Task: estimate the CAM-B3LYP result for ordered Cs$_{0.5}$K$_{0.5}$CdAs$_{0.25}$P$_{0.75}$ (space group No. 8) (pressure: 1 GPa).
Answer: calculated band-gap energy 3.21 eV

Q: What does DFT-HSE06 give for ordered Cd$_{0.8}$Hg$_{0.2}$S$_{0.8}$Te$_{0.2}$ (space group No. 44) (-1% isotropic strain within the (001) plane)?
A: The maximum first-shell S–neighbour separation r$_{max}$ is 2.573 Å and the strain perpendicular to the (001) plane is 1.434 %.

Q: What does DFT-PBEsol give for hexagonal cadmium sulfide (uniaxial strain ε = -0.5% along [1$\bar{1}$00])?
A: The volume per atom is 24.8 Å^3/atom.
Experimentally, unstrained CdS (P63mc) has a volume of 25.12 Å³/atom (diffraction).

Task: estimate the rVV10 result for NaCl-type calcium selenide.
Answer: volume per atom 26.4 Å^3/atom

Q: What does PET-OMat-S (machine-learned potential) give for Ag$_2$CdS$_4$Si (space group No. 121)?
A: The C$_{44}$ is 23.39 GPa, the Poisson's ratio (Voigt–Reuss–Hill average) is 0.360, the polycrystalline longitudinal sound velocity is 4.270 km s⁻¹, the polycrystalline transverse sound velocity is 1.995 km s⁻¹ and the Debye temperature from elastic constants is 235.8 K.

Task: estimate the DFT-PBEsol result for ordered RbNaS$_{0.5}$Te$_{0.5}$ (space group No. 99).
Answer: C$_{33}$ 32.00 GPa, C$_{44}$ 9.50 GPa, Poisson's ratio (Voigt–Reuss–Hill average) 0.273, polycrystalline longitudinal sound velocity 3.235 km s⁻¹, polycrystalline transverse sound velocity 1.807 km s⁻¹ and Debye temperature from elastic constants 189.1 K

Q: What does DFT-r2SCAN give for InGaAlVAs4 (space group Pm) (+1.6% uniaxial strain along [100])?
A: The magnetic moment is 0.25 μ_B/atom.

Task: estimate the DFT-r2SCAN result for YZrN2 (space group C2/m).
Answer: lattice constant a 5.760 Å, unit-cell parameter b 3.325 Å, unit-cell edge length c 5.819 Å, theoretical density 6.571 g/cm3, mean nearest-neighbour distance 2.332 Å and mean interatomic distance between zirconium and its 6 nearest neighbouring atoms 2.301 Å

Task: estimate the PET-OMat-S (machine-learned potential) result for ordered LaSn$_{1.5}$Si$_{0.5}$Sb (space group No. 69).
Answer: volume per atom 26.9 Å^3/atom

Q: What does DFT-HSE06 give for B19 IrMo (space group No. 51) (uniaxial strain ε = -2% along [001])?
A: The electronic density of states near the Fermi level (within about 0.2 eV) is 0.500 states/eV per atom, the average Fermi velocity is 6.966 10⁵ m/s and the uniaxial stress (tension positive) is -11.56 GPa.

Q: What does LDA+U give for K2TiTeO6 (space group Fm-3m) (on the lattice of K2HfTeO6) (remark: doubtful)?
A: The average high-frequency dielectric constant is 5.504 and the long-wavelength index of refraction (isotropic average) is 2.346.

Q: What does MACE-MPA-0 (machine-learned potential) give for ordered Cd$_{0.375}$Zn$_{0.625}$S$_{0.75}$Se$_{0.25}$ (space group No. 156)?
A: The Voigt–Reuss–Hill shear modulus is 20.33 GPa, the E$_{VRH}$ is 54.40 GPa, the C$_{11}$ is 84.51 GPa, the C$_{12}$ is 41.60 GPa, the C$_{13}$ is 35.55 GPa and the C$_{33}$ is 110.4 GPa.